First-principles data

GeC [P-6m2], -3% biaxial strain in the (0001) plane | TM | energy relative to the unstrained cell: 34.99 meV/atom | mean in-plane stress, positive in tension: -15.94 GPa
hafnium orthosilicate [F-43m] | DFT (LDA) | formation energy: -3.23 eV/atom [measured: HfSiO4 (I41/amd): formation enthalpy -2050 kJ/mol (powder, 298 K, drop solution calorimetry)]